DFT results

r²SCAN+rVV10 run on PbIn2O4 in Pnma finished: V/N = 13 Å³/atom
RPBE run on calcium yttrium thorium carbide (Ca2Y8Th2C15) in P2/m, #10, (001)-oriented surface finished: nitrogen adsorption energy calculated with the RPBE functional = -1.14 eV
r2SCAN run on lithium manganese palladium sulfide (LiMnPd14S16) in Cm, #8, (001)-oriented surface finished: surface formation energy = 0.8 J/m^2
PBEsol run on CuTb8Ag8Rb15Cl48 in Fmm2, #42 finished: ρ = 3.69 g cm⁻³, energy relative to competing phases = 35 meV atom⁻¹
DD-RSH-CAM with spin-orbit coupling run on CaTh4As6O24 in P1, #1 finished: calculated DD-RSH-CAM minimum direct gap minus fundamental gap = 0.03 eV
r2SCAN run on intermetallic Ba2Sc8Ir5Cu3 in I4/mmm, #139 finished: formation energy per atom = -0.7 eV atom⁻¹
r2SCAN run on silver manganese chromium selenide (Ag2MnCrSe4) in R3m, #160 finished: V/N = 22 Å³/atom
r2SCAN run on calcium hafnium nitride (Ca6Hf13N19) in R-3, #148 finished: calculated band gap Eg = 0.0 eV
r2SCAN run on Ti9Au2Si2C6 in R-3m, (0001) surface finished: work function = 3.6 eV
r2SCAN run on yttrium copper scandium sulfide (YCu2ScS4) in P21/m, #11, neutral point defect V_{S}, at the S-rich extreme finished: E_form = 3.3 eV
r²SCAN+rVV10 run on neodymium scandium silicide (NdScSi) in I4/mmm, #139 (remark: 4f moments left out) finished: highest magnetic moment on any atom = 0.25 μB, volume magnetization μ0M = 0.16 T, absolute DOS spin polarization at EF = 43 %, magnetic energy difference ΔE = E_other − EFM (lowest-energy other order) = 13 meV per magnetic atom
r²SCANh run on KAg11Hg6Ge6S24 in P1, no spin finished: formation energy per atom = -0.4 eV atom⁻¹
r2SCAN run on iron nickel silicide (FeNiSi) in Pnma, #62 finished: ρ = 7.10 g cm⁻³, energy relative to competing phases = 113 meV atom⁻¹, cohesive energy Ec = 4.94 eV atom⁻¹, DOS at EF = 0.49 per eV per atom
PBEsol run on tungsten oxide (WO3) in P6/m, #175 finished: formation energy per atom = -2.2 eV atom⁻¹; vs lab value: WO3 (P21/c): formation enthalpy -200.84 kcal/mol, or -2.1773 eV/atom (298 K)
r2SCAN run on aluminum lead silicide (Al47PbSi16) in I4/mmm, #139 finished: ρ = 3.19 g cm⁻³, energy relative to competing phases = 186 meV atom⁻¹, cohesive energy Ec = 3.66 eV atom⁻¹, DOS at EF = 0.37 per eV per atom
r²SCAN+rVV10 run on rhombohedral perovskite RbGeI3 finished: G = 8 GPa, modulus of elasticity = 21 GPa
r²SCAN+U+rVV10 run on Co2O3 in C2/c finished: ρ = 5.08 g cm⁻³, energy relative to competing phases = 304 meV atom⁻¹; vs lab value: Co2O3 (hexagonal): density 5.18 g/cm³
HSE06 with spin-orbit coupling run on chalcopyrite ZnGeP2 finished: offset of the lowest direct bandgap above the fundamental bandgap (HSE06 hybrid functional with spin–orbit interaction) = 0.15 eV, SOC-induced band gap narrowing (HSE06) = 0.01 eV
r2SCAN run on potassium lanthanum telluride (KLa2Te3) in P-3m1, #164 finished: V/N = 37 Å³/atom
r2SCAN run on (10-10)-oriented intermetallic CaAl3 surface in P63/mmc, #194 finished: work function = 3.4 eV
r2SCAN run on intermetallic MnSn2 in I4/mcm, #140 finished: V/N = 21 Å³/atom; vs lab value: volume 19.94 Å³/atom (157 K, diffraction)
HSE06 run on TlSe-type InTlSe2 finished: calculated minimum vertical gap between the valence and conduction bands = 1.11 eV, calculated SOC-corrected band gap = 0.90 eV; vs lab value: smallest direct gap 1.36 eV (TlSe type, single crystal, forbidden direct transition, extrapolated to zero pressure, optical absorption), band gap 1.18 eV (300 K, optical absorption edge)
r2SCAN run on intermetallic Fe10BeZn in P4/mmm, #123 finished: highest magnetic moment on any atom = 2.82 μB, volume magnetization μ0M = 2.19 T, absolute DOS spin polarization at EF = 45 %, magnetic energy difference ΔE = E_other − EFM (lowest-energy other order) = 47 meV per magnetic atom
r2SCAN run on Ru2PdPt in P2/m finished: formation energy per atom = 0.0 eV atom⁻¹